Within r2SCAN+SOC, LiSmSe2 [R-3m] is found to have a N(E) within ~0.2 eV of E_F of 0.589 states/eV per atom, a maximum local spin moment of 5.014 μ_B and a largest absolute orbital contribution to an atom's magnetic moment of 0.531 μ_B.

Within DFT-PBEsol, CsK2InBr4 [I4/mmm] (at 4 GPa) is found to have an average volume per atom of 32.4 Å³ per atom.

TiNiB [P-3m1] (on the lattice of TiAuB) was studied in DFT-r2SCAN, where its N(E) within ~0.2 eV of E_F equals 0.669 states/eV per atom.

FePt3Ni8 [P2/m] (-1.5% biaxial strain in the (100) plane) was studied in DFT-PBEsol, where its N(E) within ~0.4 eV of E_F equals 1.318 states/eV per atom, its spin polarisation near the Fermi level equals -43.51 %, its maximum local spin moment equals 2.860 μ_B, its ΔE vs. the undeformed cell equals 6.293 meV per atom and its average in-plane stress (tensile positive) equals -5.684 GPa.

In the lab, unstrained TaCo2Al (Fm-3m) shows an ordered moment of 0.75 μB (for Co). Heusler TaCo2Al (-0.5% biaxial strain in the (001) plane) was studied in BLYP, where its N(E) within ~0.2 eV of E_F equals 0.394 states/eV per atom, its average v_F equals 3.008 10⁵ m/s, its spin polarisation near the Fermi level equals 23.63 % and its maximum local spin moment equals 0.988 μ_B.

Within DFT-r2SCAN, Fe5Al4Ge [P4/mmm] (remark: doubtful) is found to have an average volume per atom of 11.9 Å³ per atom.

Pd9AlSn2 [P4/mmm] was studied in DFT-r2SCAN, where its D_calc equals 10.85 g/cc, its mean NN distance equals 2.768 angstrom, its unit cell dimension a equals 3.976 angstrom, its c equals 11.83 angstrom and its mean distance between the palladium site and the 12 closest atoms equals 2.804 angstrom.

When unstrained Li2Si3O7 (Pbcm) is measured, the volume is 11.95 Å³/atom (298 K, diffraction). Li2Si3O7 [Pbcm] (+0.8% uniaxial strain along [100]) was studied in DFT-HSE06, where its average volume per atom equals 12.1 Å³ per atom.

Mn2Zn2N [P4/mmm] (on the lattice of Mn2Cu2N) was studied in DFT-HSE06, where its N(E) within ~0.2 eV of E_F equals 0.194 states/eV per atom, its spin polarisation near the Fermi level equals 6.14 % and its maximum local spin moment equals 3.953 μ_B.

When unstrained MnTe (NiAs type, P63/mmc) is measured, the ordered moment is 5 μB (for Mn). wurtzite MnTe [P63mc] (+1% biaxial strain in the (10-10) plane) was studied in DFT-PBEsol (remark: not the ground state), where its N(E) within ~0.2 eV of E_F equals 0.663 states/eV per atom, its average v_F equals 1.273 10⁵ m/s, its spin polarisation near the Fermi level equals -74.01 %, its maximum local spin moment equals 4.293 μ_B, its ΔE vs. the undeformed cell equals 0.820 meV per atom and its average in-plane stress (tensile positive) equals 0.490 GPa.

Within HSE06+D3, C14H12Cl6Si2 [P-1] (at 0.5 GPa) is found to have a unit cell dimension a of 6.301 angstrom, a lattice parameter b of 8.537 angstrom, a c of 9.361 angstrom, a D_calc of 1.687 g/cc, a mean NN distance of 1.317 angstrom and a min. H–1NN distance of 1.081 angstrom.

Within DFT-PBEsol, CoPtCu5 [R3m] (-1.2% biaxial strain in the (0001) plane) is found to have a N(E) within ~0.2 eV of E_F of 0.506 states/eV per atom, a spin polarisation near the Fermi level of -35.06 %, a maximum local spin moment of 1.596 μ_B, a ΔE vs. the undeformed cell of 4.611 meV per atom and an average in-plane stress (tensile positive) of -5.285 GPa.

Within DFT-PBEsol, Hf2TaVGe2 [Immm] is found to have a ΔH_f of -0.66 eV atom⁻¹.

AuAsO4 [C2/c] was studied in SevenNet-l3i5 (machine-learned potential), where its average volume per atom equals 16.6 Å³ per atom.

Within DFT (LDA), Ru3Ni [P4/mmm] (remark: without LO-TO splitting) is found to have a highest Γ-point phonon frequency of 253 cm⁻¹.

Within ωB97X, AlGa3P2As2 [R3m] is found to have a theoretical band gap of 6.71 eV.

NaGaAsH [P6_3mc] was studied in DFT-PBEsol, where its C33 equals 38.92 GPa, its C44 equals 19.12 GPa, its Poisson's ratio (Hill) equals 0.223, its speed of sound (longitudinal, polycrystalline) equals 4.274 km s⁻¹, its transverse acoustic velocity v_T in polycrystalline form equals 2.551 km s⁻¹ and its Debye temperature Θ_D from the average sound velocity equals 318.3 K.

Within DFT-r2SCAN, Ti3ZrBi2P2 [P-6m2] (at 10 GPa) is found to have a unit cell dimension a of 3.626 angstrom, a c of 25.51 angstrom, a D_calc of 8.172 g/cc, a mean NN distance of 2.534 angstrom, a min. Bi–1NN distance of 2.827 angstrom and a maximum distance from Bi to its first-shell neighbors of 2.945 angstrom.

Within DFT-r2SCAN, V3Cr3Ge2 [Pmm2] is found to have a N(E) within ~0.2 eV of E_F of 0.458 states/eV per atom.

Al4GaN4As [I-4m2] (-1.5% uniaxial strain along [001]) was studied in PET-MAD-S 1.6 (machine-learned potential), where its ΔE vs. the undeformed cell equals 1.305 meV per atom and its uniaxial stress (+ tensile, − compressive) equals -2.205 GPa.

Within DFT-PBEsol, VFe8 [I4/mmm] (+1.5% biaxial strain in the (001) plane) (remark: doubtful) is found to have a magnetization M of 1.78 μB/atom.

Ir2Ni [P-3m1] was studied in r2SCAN+SOC, where its theoretical band gap equals 0.00 eV.

MnNi2Al3 [P4/mmm] was studied in DFT-r2SCAN, where its N(E) within ~0.4 eV of E_F equals 0.451 states/eV per atom and its maximum local spin moment equals 3.156 μ_B.

Ti2PtNiSi2 [R3m] (+2.4% uniaxial strain along [11-20]) was studied in DFT-r2SCAN, where its unit cell dimension a equals 4.041 angstrom, its c equals 19.73 angstrom, its D_calc equals 7.134 g/cc, its mean NN distance equals 2.419 angstrom, its min. Pt–1NN distance equals 2.502 angstrom and its maximum distance from Pt to its first-shell neighbors equals 2.547 angstrom.